DFT results

With AM05, we obtain for Li2GeMoN4 in No. 82 ((001) biaxial strain, ε∥ = +2%, ε⊥ = 0) a calculated band-gap energy of 1.46 eV. Calculations on ZnAl2GeN4 in No. 6 with QSGW yield a calculated band-gap energy of 4.14 eV. With HSEsol, we obtain for zircon-type LuVO4 in I41/amd (at 6 GPa) a calculated band-gap energy of 4.47 eV. In the lab, LuVO4 (I41/amd) at ambient pressure shows a band gap of 3.8 eV (single crystal). Calculations on Ba2SnGe in No. 5 with HISS yield a calculated band-gap energy of 0.00 eV. Calculations on AgGaS2 in No. 122 (keeping the AgInS2 lattice) with SCAN yield a calculated band-gap energy of 1.03 eV. As measured, unstrained AgGaS2 (chalcopyrite, I-42d) has a band gap of 2.64 eV. With HSE06, we obtain for NaCa2BiO in No. 123 a calculated band-gap energy of 1.33 eV. With evGW0@r²SCAN, we obtain for CsHO in Cmc21 a calculated band-gap energy of 6.52 eV. With LDA, we obtain for LaAuCu2 in No. 160 a calculated band-gap energy of 0.00 eV. Calculations on Zr4PtCu in No. 123 with r²SCAN-L yield a calculated band-gap energy of 0.00 eV. Calculations on LiCu2Rh3S6 in R-3 with r²SCAN yield a calculated band-gap energy of 0.46 eV. Calculations on FeBi2 in No. 140 with LDA (VWN) yield a calculated band-gap energy of 0.00 eV. With HSEsol, we obtain for Ni3Cu in R-3m a calculated band-gap energy of 0.00 eV. Calculations on BaSrRhGe in No. 160 with HSE06 yield a calculated band-gap energy of 0.00 eV. With PBEsol, we obtain for LaSiAl in No. 194 (keeping the LaGaAl lattice) a calculated band-gap energy of 0.00 eV. With r²SCAN, we obtain for Ta3NbAs4P4 in No. 1 a calculated band-gap energy of 0.00 eV. Calculations on Zn4SnGeO8 in No. 12 with DD-r²SCANH+SOC yield a calculated band-gap energy of 3.22 eV. With r²SCAN, we obtain for Nb2W in No. 164 a calculated band-gap energy of 0.00 eV. Calculations on SrSnN in P4/nmm with HSE06 yield a calculated band-gap energy of 0.00 eV. Calculations on AlPOSe3 in No. 1 with DD-r²SCANH yield a calculated band-gap energy of 3.62 eV. Calculations on macedonite (PbTiO3) ((110) biaxial strain, ε∥ = +2%, ε⊥ = 0) with TPSSh yield a calculated band-gap energy of 2.67 eV. With HISS, we obtain for In4AlP5 in No. 44 a calculated band-gap energy of 2.17 eV. In experiments on Al0.2In0.8P (P63mc), the band gap is 1.8 eV (nanostructure, 300 K, broad cathodoluminescence peak assigned to the shell). With r²SCAN+D3(BJ), we obtain for MgZnO2 in No. 164 (uniaxial strain ε = +0.5% along [0001]) a calculated band-gap energy of 2.56 eV. When MgZnO2 (alloy, P63mc) is measured, the band gap is 4.5 eV (film). Calculations on CdInGaSe2Te2 in No. 5 (uniaxial strain ε = +1.2% along [001]) with HSE06 yield a calculated band-gap energy of 1.76 eV. With HSE06, we obtain for Rh2CuSi2 in No. 127 a calculated band-gap energy of 0.00 eV. Calculations on HfHgSe2 in P3m1 (on the lattice of HfHgS2) with WC (remark: doubtful: the gap is so narrow that the bands may be crossed or inverted) yield a calculated band-gap energy of 0.07 eV. With HSE06, we obtain for In2GaTe3 in No. 164 (-1% isotropic strain within the (0001) plane) a calculated band-gap energy of 0.00 eV. With r²SCAN+D3(BJ), we obtain for AsOF in No. 33 (uniaxial strain ε = +3% along [001]) a calculated band-gap energy of 4.54 eV. With mBEEF, we obtain for ZrSiC2 in No. 31 a calculated band-gap energy of 0.00 eV. Calculations on Ba2In in No. 140 with HSE06 yield a calculated band-gap energy of 0.00 eV. With PBEsol+DMFT, we obtain for Rh4Ni in No. 71 a calculated band-gap energy of 0.00 eV. Calculations on ScAlN2 in R3m with TASK yield a calculated band-gap energy of 4.13 eV. Calculations on chalcopyrite CuBSe2 in I-42d (+3% uniaxial strain along [110]) with r²SCAN yield a calculated band-gap energy of 1.57 eV.